Calculated properties

VI2 (Pnnm) by r2SCAN+U+rVV10 → total magnetic moment per atom 1.00 μB per atom
CoFe2Mn (P4/mmm) by r²SCAN → maximum magnetic moment on an individual atom 3.34 Bohr magnetons, magnetisation μ0M 0.00 T, unsigned degree of spin polarisation at EF 0.0 %, min(E_non-FM) − EFM -14 meV per magnetic atom
TaGaF6 (R-3) by r²SCAN → theoretical direct gap Eg^dir 4.44 eV
ordered NiGa0.75Al0.25 (R3) by r²SCAN → density 8.04 g/cm^3, crystal binding energy relative to isolated atoms 4.30 eV atom⁻¹, density of states at the Fermi level 0.324 per eV per atom
InTlRb2Cl6 (Fm-3m) by r2SCAN+rVV10 → formation energy from the elements -1.75 eV atom⁻¹
CoBiSr2O6 (P2_1/c) by r2SCAN+U → total magnetic moment per atom 0.00 μB per atom
VCoLa2O6 (P2_1/c) by GGA-PBE → formation energy from the elements -2.62 eV atom⁻¹
Cr3B4 (Immm) by r²SCAN → total magnetic moment per atom 0.00 μB per atom
ReKCl6 (P4_2/m) by GGA-PBE → mean atomic volume 30.5 A^3/atom
Li2NiO2F (C2/m) by r2SCAN+U → formation energy from the elements -2.06 eV atom⁻¹
CoTe2 (P-3m1) by r2SCAN+rVV10 → formation energy from the elements -0.17 eV atom⁻¹; vs experiment: CoTe2 (Pnnm): formation enthalpy -19.5 kcal/mol (measured at 603-723 K, corrected to 298 K with estimated heat capacity change, emf cell)
Ni3AgO4 (Cmmm) by r2SCAN+U → density 7.28 g/cm^3, decomposition energy (negative if stable) 103 meV atom⁻¹, density of states at the Fermi level 0.16 per eV per atom
ZrRbCsF6 (F-43m) by r²SCAN → mean atomic volume 20.6 A^3/atom
Co2AsO6 (C2/m), element: Li by r²SCAN → mean binding energy of lithium atoms occupying interstitial voids 4.48 eV atom⁻¹, average Li intercalation voltage 4.48 V, volumetric strain ΔV/V0 due to filling with Li 5.1 %, lithium atoms accommodated per host formula unit 1, E_hull of the Li-filled phase (that phase excluded from the hull) 21 meV atom⁻¹
LiCrBF6 (P-1) by r2SCAN+U → formation energy from the elements -2.94 eV atom⁻¹
Zn12Ag3IrRh8 (P4/mmm) by r²SCAN → G-modulus 73 GPa, Young's modulus E 193 GPa
Ti3Ca2O8 (C2/m) by r²SCAN → density 3.65 g/cm^3, decomposition energy (negative if stable) 9 meV atom⁻¹, crystal binding energy relative to isolated atoms 6.56 eV atom⁻¹
Ir3ScB2 (P6/mmm) by GGA-PBE → maximum magnetic moment on an individual atom 0.23 Bohr magnetons, magnetisation μ0M 0.00 T, unsigned degree of spin polarisation at EF 0.0 %, min(E_non-FM) − EFM -1 meV per magnetic atom
FeO (P4_2/mmc) by r2SCAN+U → mean atomic volume 12.2 A^3/atom; vs experiment: FeO (R-3m): volume 10.04 Å³/atom (12 K, diffraction)
Mo(OH)3·H2O (Pc) by r2SCAN+U+rVV10 → maximum magnetic moment on an individual atom 1.77 Bohr magnetons, magnetisation μ0M 0.00 T, min(E_non-FM) − EFM -6 meV per magnetic atom
MoHf2PtO6 (Cmmm) by r²SCAN → density 9.84 g/cm^3, crystal binding energy relative to isolated atoms 6.41 eV atom⁻¹
LuO3H3 (P1) by HSE → theoretical VBM–CBM gap 6.37 eV
LiMnVO4 (Cmcm) by r2SCAN+U → mean atomic volume 11.3 A^3/atom; vs experiment: volume 11.45 Å³/atom (297 K, diffraction)
Tc2TiBa3O9 (Amm2) by r2SCAN+U → mean atomic volume 13.0 A^3/atom
Pr2SiO4CN2 (P-1) by r²SCAN (remark: 4f moments left out) → total magnetic moment per atom 0.00 μB per atom
RbFeO2 (I-42d) by HSE → mean atomic volume 17.1 A^3/atom; vs experiment: RbFeO2 (Pbca): volume 16.86 Å³/atom (298 K, diffraction)
GaIr3YGd (R3m) by GGA-PBE → total magnetic moment per atom 1.17 μB per atom
Ag3Cs3Sb2 (R-3m) by r²SCAN → formation energy from the elements -0.43 eV atom⁻¹
TaNb2ReOs2 (P4/mmm), no spin by r²SCAN → density 16.09 g/cm^3, crystal binding energy relative to isolated atoms 7.72 eV atom⁻¹, density of states at the Fermi level 0.82 per eV per atom
PdMg3 (Cmcm) by r²SCAN → formation energy from the elements -0.39 eV atom⁻¹
GaAgCs2C6 (Amm2) by r²SCAN → density 3.76 g/cm^3, decomposition energy (negative if stable) 489 meV atom⁻¹, crystal binding energy relative to isolated atoms 4.88 eV atom⁻¹
OsCrPb2O6 (R-3) by r2SCAN+rVV10 → total magnetic moment per atom 0.00 μB per atom